Simulation summary

Compound, Symmetry, System, Functional, Remark, Result, experiment
CaNiF6, R-3, "+3.6% biaxial strain in the (11-20) plane, other dimensions held", DFT-HSE06, -, optical absorption threshold at 10 per micron 4.515 eV; R at 589 nm 5.642 %; RI at 589 nm 1.623; imaginary refractive index (589 nm) 0.000; RI at 193 nm 2.323; imaginary refractive index (193 nm) 0.039, -
rhombohedral ZnSnGe2O6, "R3, No. 146", -, rev-vdW-DF2, -, optical absorption threshold at 10 per micron 3.254 eV; R at 589 nm 15.12 %; RI at 589 nm 2.272; imaginary refractive index (589 nm) 0.000; RI at 193 nm 1.770; imaginary refractive index (193 nm) 0.998, -
triclinic InSO3H, "P-1, No. 2", same cell size and shape as InSeO3H, DD-r2SCANH, -, optical absorption threshold at 10 per micron 5.320 eV; R at 589 nm 8.802 %; RI at 589 nm 1.844; imaginary refractive index (589 nm) 0.000; RI at 193 nm 2.064; imaginary refractive index (193 nm) 0.386, -
Ag2MnSO6, R3, -, DFT-r2SCAN, -, optical absorption threshold at 10 per micron 2.235 eV; R at 589 nm 26.66 %; RI at 589 nm 3.110; imaginary refractive index (589 nm) 0.265; RI at 193 nm 1.770; imaginary refractive index (193 nm) 1.098, -
monoclinic TaBiBa2O6, -, -, evGW0@PBEsol, -, optical absorption threshold at 10 per micron 4.309 eV; R at 589 nm 14.78 %; RI at 589 nm 2.249; imaginary refractive index (589 nm) 0.000; RI at 193 nm 2.739; imaginary refractive index (193 nm) 1.426, -
stannite-type ZnCu2GeS4, -, sheared by +4.5% between the [001] and [100] axes, SOGGA, -, optical absorption threshold at 10 per micron 1.561 eV; R at 589 nm 27.17 %; RI at 589 nm 3.002; imaginary refractive index (589 nm) 0.687; RI at 193 nm 2.432; imaginary refractive index (193 nm) 1.977, "unstrained ZnCu2GeS4 (phase not stated): refractive index 2.65 (at 886 nm, at photon energy 1.4 eV)"
orthorhombic HfO3, "Cmcm, No. 63", +0.5% equibiaxial strain in (010), r2SCAN+D3(BJ), -, optical absorption threshold at 10 per micron 6.359 eV; R at 589 nm 11.35 %; RI at 589 nm 2.016; imaginary refractive index (589 nm) 0.000; RI at 193 nm 2.675; imaginary refractive index (193 nm) 0.182, -
monoclinic Zn4Cd2Mg6Te3Se9, "Pm, No. 6", -, DFT-HSE06, -, optical absorption threshold at 10 per micron 3.512 eV; R at 589 nm 20.08 %; RI at 589 nm 2.623; imaginary refractive index (589 nm) 0.058; RI at 193 nm 2.528; imaginary refractive index (193 nm) 2.076, -
α-CO, P213, "-3.6% uniaxial strain along [001], other dimensions held", r2SCAN+D3(BJ), -, optical absorption threshold at 10 per micron 6.342 eV; R at 589 nm 3.285 %; RI at 589 nm 1.443; imaginary refractive index (589 nm) 0.000; RI at 193 nm 1.929; imaginary refractive index (193 nm) 0.247, "CO (P213): refractive index 1.3 (film, at 632.8 nm, 20 K, laser interferometry)"
chalcopyrite MgSiAs2, I-42d, -4.5% biaxial strain in the (100) plane, optB86b-vdW, -, optical absorption threshold at 10 per micron 2.086 eV; R at 589 nm 38.79 %; RI at 589 nm 4.239; imaginary refractive index (589 nm) 0.504; RI at 193 nm 1.344; imaginary refractive index (193 nm) 2.487, -
cubic RbTl2AsF6, "Fm-3m, No. 225", same cell size and shape as Cs2RbAsF6, DFT-PBEsol, -, optical absorption threshold at 10 per micron 5.117 eV; R at 589 nm 9.576 %; RI at 589 nm 1.896; imaginary refractive index (589 nm) 0.000; RI at 193 nm 1.598; imaginary refractive index (193 nm) 1.060, -
RbKNaAs, P63mc, on the lattice of RbKNaSb, DFT-HSE06, -, optical absorption threshold at 10 per micron 1.746 eV; R at 589 nm 36.49 %; RI at 589 nm 3.195; imaginary refractive index (589 nm) 1.589; RI at 193 nm 0.836; imaginary refractive index (193 nm) 0.596, -
BaAgAlF6, P312, at 3 GPa, HSEsol, -, optical absorption threshold at 10 per micron 8.294 eV; R at 589 nm 3.420 %; RI at 589 nm 1.454; imaginary refractive index (589 nm) 0.000; RI at 193 nm 1.560; imaginary refractive index (193 nm) 0.017, -
tetragonal CrAgLiO4, "I-4, No. 82", +1.2% [001] uniaxial strain, evGW@r2SCAN, -, optical absorption threshold at 10 per micron 5.657 eV; R at 589 nm 9.553 %; RI at 589 nm 1.895; imaginary refractive index (589 nm) 0.000; RI at 193 nm 1.838; imaginary refractive index (193 nm) 1.404, -
trigonal BiMgRbCl6, "P312, No. 149", at 4.5 GPa, r2SCAN0, -, optical absorption threshold at 10 per micron 6.042 eV; R at 589 nm 8.621 %; RI at 589 nm 1.831; imaginary refractive index (589 nm) 0.000; RI at 193 nm 2.766; imaginary refractive index (193 nm) 0.799, -
tetragonal AuCuK2Cl6, "I4/mmm, No. 139", -, EV93, -, optical absorption threshold at 10 per micron 0.381 eV; RI at 589 nm 0.889; imaginary refractive index (589 nm) 0.852; RI at 193 nm 1.721; imaginary refractive index (193 nm) 0.182, -
orthorhombic PbGe2SSe2, "Imm2, No. 44", -, LAK, -, optical absorption threshold at 10 per micron 1.796 eV; R at 589 nm 43.74 %; RI at 589 nm 4.270; imaginary refractive index (589 nm) 1.609; RI at 193 nm 1.141; imaginary refractive index (193 nm) 2.266, -
tetragonal ordered PbHf0.5Ti0.5O3, "P4/mmm, No. 123", -, QSGW, -, optical absorption threshold at 10 per micron 4.488 eV; R at 589 nm 18.03 %; RI at 589 nm 2.476; imaginary refractive index (589 nm) 0.000; RI at 193 nm 2.975; imaginary refractive index (193 nm) 1.446, -
orthorhombic CdPb3Se4, "Amm2, No. 38", at 3 GPa, M08-SO, -, optical absorption threshold at 10 per micron 3.530 eV; R at 589 nm 30.45 %; RI at 589 nm 3.462; RI at 193 nm 1.863; imaginary refractive index (193 nm) 3.118, -
IrAsTe, Pca21, -0.75% uniaxial strain along [010], DFT-r2SCAN, -, optical absorption threshold at 10 per micron 1.932 eV; R at 589 nm 47.63 %; RI at 589 nm 5.336; imaginary refractive index (589 nm) 0.780; RI at 193 nm 1.619; imaginary refractive index (193 nm) 2.661, -
Mn3WO6, R-3, -, r2SCAN+rVV10, not the ground state, optical absorption threshold at 10 per micron 1.387 eV; R at 589 nm 22.02 %; RI at 589 nm 2.087; imaginary refractive index (589 nm) 1.085; RI at 193 nm 2.102; imaginary refractive index (193 nm) 0.947, -
tetragonal ordered Mg0.25Cd0.5Hg0.25S, "I-42m, No. 121", "+1.6% [100] uniaxial strain, lateral dimensions fixed", DFT-PBEsol, -, optical absorption threshold at 10 per micron 2.566 eV; R at 589 nm 22.52 %; RI at 589 nm 2.768; imaginary refractive index (589 nm) 0.303; RI at 193 nm 2.108; imaginary refractive index (193 nm) 1.480, -
monoclinic ZrSe3, "P21/m, No. 11", "(001)-plane biaxial strain: +3%, cell clamped out of plane", rev-vdW-DF2, -, optical absorption threshold at 10 per micron 1.474 eV; R at 589 nm 35.26 %; RI at 589 nm 3.734; imaginary refractive index (589 nm) 0.813; RI at 193 nm 1.066; imaginary refractive index (193 nm) 1.817, -
InSeCl, Pmmn, on the lattice of ScSeCl, MS1, -, optical absorption threshold at 10 per micron 2.996 eV; R at 589 nm 21.05 %; RI at 589 nm 2.694; imaginary refractive index (589 nm) 0.056; RI at 193 nm 2.353; imaginary refractive index (193 nm) 1.483, -